At the DFT (r2SCAN) level, Au2O (Pn-3m) (no spin) shows an average volume per atom of 17.6 A^3/atom. According to DFT (r2SCAN), a C15b Laves phase MgCu₄Sn(1 1 0) slab has an E_vac − EF of 4.22 eV. According to r2SCAN+rVV10, monoclinic Y₂PtSe₅ (#12) has a net magnetization of 0.00 Bohr magnetons per atom. At the r2SCAN+rVV10 level, tetragonal TlInTe₂ shows an incompressibility of 27 GPa. When it is measured, the bulk modulus is 19.4 GPa (tetragonal TlSe-type (B37), powder, high-pressure synchrotron XRD).